Computed values

Experimentally, CdP2 (P43212) has a volume of 23.04 Å³/atom (diffraction). We ran HSE06+D3 on tetragonal CdP₂ and found that its V/N is 22.4 A^3/atom.